Co2 Ni1 Pd6 [Fmmm, orthorhombic], -0.75% biaxial strain parallel to (001) by r2SCAN meta-GGA -> DOS near E$_F$ (about ±0.2 eV) 0.791 states/eV per atom, spin polarization ratio near the Fermi energy -60.73 %, maximum spin magnetic moment on a single atom 2.237 Bohr magnetons, total energy per atom referenced to zero strain 0.964 meV/atom, average in-plane normal stress (+ tensile, − compressive) -1.471 GPa
Nb2AgO6 [P-1] by LDA+U (remark: doubtful: a missing or small moment may come from starting with too little spin, or none) -> DOS near E$_F$ (about ±0.2 eV) 0.287 states/eV per atom
stannic selenide [P6$_3$/mmc, hexagonal] by SG4 -> DOS near E$_F$ (about ±0.2 eV) 0.414 states/eV per atom
CoPtCu6 [P-6m2] by PBEsol+SOC -> DOS near E$_F$ (about ±0.2 eV) 0.884 states/eV per atom, maximum spin magnetic moment on a single atom 1.495 Bohr magnetons, largest magnitude of the atomic orbital moment μ$_L$ 0.151 Bohr magnetons
As1 C1 Cr4 Mn2 [P$\bar{3}$m1, trigonal] by AM05 -> DOS near E$_F$ (about ±0.2 eV) 1.042 states/eV per atom
Au1 Cu1 In2 Sn4 [P3m1, trigonal] by BEEF-vdW (remark: doubtful) -> DOS near E$_F$ (about ±0.2 eV) 0.431 states/eV per atom
Au1 Fe1 Ga2 Rh4 [P4/mmm, tetragonal], +3% biaxial strain parallel to (001) by DFT-LDA -> DOS near E$_F$ (about ±0.2 eV) 0.702 states/eV per atom, spin polarization ratio near the Fermi energy -16.15 %, maximum spin magnetic moment on a single atom 3.087 Bohr magnetons, magnetocrystalline anisotropy per atom (positive favours an easy axis over an easy plane) 0.044 meV/atom, uniaxial magnetocrystalline anisotropy constant K$_u$ (positive for easy axis) 0.516 MJ/m³, orbital magnetic moment of the most magnetic element 0.067 Bohr magnetons
MnCu3Zn4 [P4/mmm], +1.5% biaxial strain in the (100) plane by WC -> DOS near E$_F$ (about ±0.2 eV) 0.346 states/eV per atom, spin polarization ratio near the Fermi energy -18.12 %, maximum spin magnetic moment on a single atom 2.617 Bohr magnetons
S2 Se4 Ta1 Ti2 [P3m1, trigonal], lattice parameters set to Ti$_2$VS$_2$Se$_4$ values by rev-vdW-DF2 -> DOS near E$_F$ (about ±0.2 eV) 0.420 states/eV per atom
Se6 Ti1 W2 [P$\bar{6}$m2, hexagonal], lattice parameters set to W$_2$TiS$_6$ values by LAK -> DOS near E$_F$ (about ±0.2 eV) 0.131 states/eV per atom
Fe1 Pt3 [I4/mmm, tetragonal], -1.5% biaxial strain parallel to (001) by HSE12s -> DOS near E$_F$ (about ±0.2 eV) 0.542 states/eV per atom, spin polarization ratio near the Fermi energy -37.63 %, maximum spin magnetic moment on a single atom 3.905 Bohr magnetons [experimental value: unstrained Fe1 Pt3 (Pm-3m): ordered moment = 3.3 μB (for Fe, neutron diffraction)]
Co2 Cu2 Mo1 Zr3 [P4mm, tetragonal], lattice parameters set to Ti$_3$MoCo$_2$Cu$_2$ values by GGA-PBEsol -> DOS near E$_F$ (about ±0.2 eV) 0.609 states/eV per atom, VRH shear modulus G 72.22 GPa, Young's modulus E in the Hill approximation 199.6 GPa, elastic constant C$_{11}$ 405.6 GPa, elastic constant C$_{12}$ 192.6 GPa, elastic constant C$_{13}$ 249.9 GPa
As2 La2 Pd1 [P6$_3$/mmc, hexagonal], pressurized to 1.5 GPa by r2SCAN+SOC -> DOS near E$_F$ (about ±0.2 eV) 0.175 states/eV per atom
FePdAs [P4/nmm], on the lattice of FePdP by rVV10 -> DOS near E$_F$ (about ±0.2 eV) 0.983 states/eV per atom, spin polarization ratio near the Fermi energy -78.30 %, maximum spin magnetic moment on a single atom 0.958 Bohr magnetons
Ge3 La3 Ru2 [C2/m, monoclinic], +1% biaxial strain parallel to (010) by GGA-PBEsol -> DOS near E$_F$ (about ±0.2 eV) 0.568 states/eV per atom, total energy per atom referenced to zero strain 1.963 meV/atom, average in-plane normal stress (+ tensile, − compressive) 1.382 GPa
Si2 Sn3 [R$\bar{3}$m, rhombohedral], -1% biaxial strain parallel to (0001) by SCAN -> DOS near E$_F$ (about ±0.2 eV) 0.055 states/eV per atom